Computed values

r2SCAN+U run on Fe4(P4O13)(PO4)(P2O7) (space group P-1) (remark: the magnetic order is undecided) finished: site magnetic moment (max.) = 4.03 μB, magnetisation μ_0M = 0.13 T, lowest energy among non-FM spin configurations, referenced to FM = -14 meV per magnetic atom
hybrid DFT (HSE06) run on Ba4Mo3O10 (space group P21) finished: site magnetic moment (max.) = 1.31 μB, magnetisation μ_0M = 0.00 T
DFT (r2SCAN) run on Gd3Fe2Ni7 (space group No. 166) finished: site magnetic moment (max.) = 7.22 μB, magnetisation μ_0M = 0.98 T, absolute spin polarisation at the Fermi level = 45 %, lowest energy among non-FM spin configurations, referenced to FM = -86 meV per magnetic atom
DFT (r2SCAN) run on TiCo5 (space group No. 65) finished: site magnetic moment (max.) = 1.80 μB, magnetisation μ_0M = 1.17 T, absolute spin polarisation at the Fermi level = 49 %, lowest energy among non-FM spin configurations, referenced to FM = 135 meV per magnetic atom
r2SCAN+U+rVV10 run on Cs6Mn3Cl14 (space group P3) (remark: the magnetic order is undecided) finished: site magnetic moment (max.) = 4.32 μB, magnetisation μ_0M = 0.19 T, lowest energy among non-FM spin configurations, referenced to FM = 0.0 meV per magnetic atom
r2SCAN+U run on Ba24Mn7SbO40 (space group No. 44) (remark: the magnetic order is undecided) finished: site magnetic moment (max.) = 3.06 μB, magnetisation μ_0M = 0.02 T, lowest energy among non-FM spin configurations, referenced to FM = -2 meV per magnetic atom
DFT (r2SCAN) run on Ni5Cu3 (space group R-3m) finished: site magnetic moment (max.) = 0.63 μB, magnetisation μ_0M = 0.36 T, absolute spin polarisation at the Fermi level = 62 %, lowest energy among non-FM spin configurations, referenced to FM = 16 meV per magnetic atom
r2SCAN+U run on Li3V5O10 (space group No. 2) finished: site magnetic moment (max.) = 1.48 μB, magnetisation μ_0M = 0.00 T, lowest energy among non-FM spin configurations, referenced to FM = -17 meV per magnetic atom
r2SCAN+rVV10 run on Sc10Ge3Te3 (space group No. 189) finished: site magnetic moment (max.) = 0.37 μB, magnetisation μ_0M = 0.11 T, absolute spin polarisation at the Fermi level = 8 %, lowest energy among non-FM spin configurations, referenced to FM = 6 meV per magnetic atom
r2SCAN+rVV10 run on Sc2FeSi2 (space group No. 12) finished: site magnetic moment (max.) = 1.87 μB, magnetisation μ_0M = 0.00 T, absolute spin polarisation at the Fermi level = 0.00 %, lowest energy among non-FM spin configurations, referenced to FM = -70 meV per magnetic atom
r2SCAN+U+rVV10 run on MnGe2Se4 (space group R-3m) finished: site magnetic moment (max.) = 4.25 μB, magnetisation μ_0M = 0.00 T, absolute spin polarisation at the Fermi level = 0.00 %, lowest energy among non-FM spin configurations, referenced to FM = -58 meV per magnetic atom
DFT (r2SCAN) run on Co2ZnGe (space group Fm-3m) finished: site magnetic moment (max.) = 0.76 μB, magnetisation μ_0M = 0.00 T, absolute spin polarisation at the Fermi level = 0.00 %, lowest energy among non-FM spin configurations, referenced to FM = -33 meV per magnetic atom
DFT (r2SCAN) run on CaSc2O (space group No. 166) finished: site magnetic moment (max.) = 0.18 μB, magnetisation μ_0M = 0.00 T, absolute spin polarisation at the Fermi level = 0.00 %, lowest energy among non-FM spin configurations, referenced to FM = -17 meV per magnetic atom
DFT (r2SCAN) run on Zr6Cr7 (space group No. 12) finished: site magnetic moment (max.) = 2.91 μB, magnetisation μ_0M = 0.00 T, absolute spin polarisation at the Fermi level = 0.00 %, lowest energy among non-FM spin configurations, referenced to FM = -221 meV per magnetic atom
DFT (r2SCAN) run on RhBe16Sn7Ge8As32 (space group No. 81) (remark: the magnetic order is undecided) finished: site magnetic moment (max.) = 0.33 μB, magnetisation μ_0M = 0.01 T, absolute spin polarisation at the Fermi level = 56 %, lowest energy among non-FM spin configurations, referenced to FM = 1 meV per magnetic atom
hybrid DFT (HSE06) run on Sr2MnTeO6 (space group No. 14) finished: site magnetic moment (max.) = 4.22 μB, magnetisation μ_0M = 0.00 T, lowest energy among non-FM spin configurations, referenced to FM = -20 meV per magnetic atom
DFT (r2SCAN) run on YMn2C2 (space group No. 164) finished: site magnetic moment (max.) = 2.81 μB, magnetisation μ_0M = 0.00 T, absolute spin polarisation at the Fermi level = 0.00 %, lowest energy among non-FM spin configurations, referenced to FM = -79 meV per magnetic atom
DFT (r2SCAN) run on Sc5Tl4 (space group No. 193) (remark: the magnetic order is undecided) finished: site magnetic moment (max.) = 0.21 μB, magnetisation μ_0M = 0.05 T, absolute spin polarisation at the Fermi level = 34 %, lowest energy among non-FM spin configurations, referenced to FM = 1 meV per magnetic atom
DFT (r2SCAN) run on SmMnSi (space group No. 129) (remark: 4f moments left out) finished: site magnetic moment (max.) = 3.69 μB, magnetisation μ_0M = 0.00 T, absolute spin polarisation at the Fermi level = 0.00 %, lowest energy among non-FM spin configurations, referenced to FM = -180 meV per magnetic atom
r2SCAN+rVV10 run on PaMnSi2 (space group No. 63) finished: site magnetic moment (max.) = 2.76 μB, magnetisation μ_0M = 0.00 T, absolute spin polarisation at the Fermi level = 0.00 %, lowest energy among non-FM spin configurations, referenced to FM = -29 meV per magnetic atom
r2SCAN+U run on AgMnVO4 (space group Pnma) finished: site magnetic moment (max.) = 4.15 μB, magnetisation μ_0M = 0.00 T, lowest energy among non-FM spin configurations, referenced to FM = -5 meV per magnetic atom
DFT (r2SCAN) run on Mn2ScO6 (space group P-31m) finished: site magnetic moment (max.) = 2.31 μB, magnetisation μ_0M = 0.64 T, absolute spin polarisation at the Fermi level = 100 %, lowest energy among non-FM spin configurations, referenced to FM = 23 meV per magnetic atom
DFT (r2SCAN) run on PuNiIn5 (space group No. 123) finished: site magnetic moment (max.) = 5.26 μB, magnetisation μ_0M = 0.00 T, absolute spin polarisation at the Fermi level = 0.00 %, lowest energy among non-FM spin configurations, referenced to FM = -138 meV per magnetic atom
DFT (r2SCAN) run on Hg15Cd16RuO16Se16 (space group No. 1) (remark: the magnetic order is undecided) finished: site magnetic moment (max.) = 0.42 μB, magnetisation μ_0M = 0.01 T, absolute spin polarisation at the Fermi level = 34 %, lowest energy among non-FM spin configurations, referenced to FM = 3 meV per magnetic atom
DFT (r2SCAN) run on PrEu2 (space group No. 139) (remark: 4f moments left out) finished: site magnetic moment (max.) = 7.29 μB, magnetisation μ_0M = 0.00 T, absolute spin polarisation at the Fermi level = 0.00 %, lowest energy among non-FM spin configurations, referenced to FM = -84 meV per magnetic atom
DFT (r2SCAN) run on MgTaIr2 (space group No. 225) finished: site magnetic moment (max.) = 0.45 μB, magnetisation μ_0M = 0.18 T, absolute spin polarisation at the Fermi level = 57 %, lowest energy among non-FM spin configurations, referenced to FM = 16 meV per magnetic atom
DFT (r2SCAN) run on Sr2Mn2O5 (space group No. 55) finished: site magnetic moment (max.) = 3.06 μB, magnetisation μ_0M = 0.00 T, lowest energy among non-FM spin configurations, referenced to FM = -82 meV per magnetic atom; vs measured: ordered moment = 3.44 μB (for Mn, 20 K, neutron powder diffraction)
DFT (r2SCAN) run on LaThCo4 (space group No. 160) finished: site magnetic moment (max.) = 1.56 μB, magnetisation μ_0M = 0.00 T, absolute spin polarisation at the Fermi level = 0.00 %
r2SCAN+rVV10 run on CoNiB (space group Fmmm) finished: site magnetic moment (max.) = 1.47 μB, magnetisation μ_0M = 0.00 T, absolute spin polarisation at the Fermi level = 0.00 %, lowest energy among non-FM spin configurations, referenced to FM = -44 meV per magnetic atom
r2SCAN+U run on CuNbO3F (space group P-1) finished: site magnetic moment (max.) = 0.75 μB, magnetisation μ_0M = 0.00 T, lowest energy among non-FM spin configurations, referenced to FM = -5 meV per magnetic atom
DFT (r2SCAN) run on NiSeO4 (nickel(II) selenate) (space group No. 63) finished: site magnetic moment (max.) = 1.66 μB, magnetisation μ_0M = 0.00 T, lowest energy among non-FM spin configurations, referenced to FM = -21 meV per magnetic atom
DFT (r2SCAN) run on Hf2MnCo5B2 (space group P4/mbm) (remark: the magnetic order is undecided) finished: site magnetic moment (max.) = 3.50 μB, magnetisation μ_0M = 0.56 T, absolute spin polarisation at the Fermi level = 56 %, lowest energy among non-FM spin configurations, referenced to FM = 3 meV per magnetic atom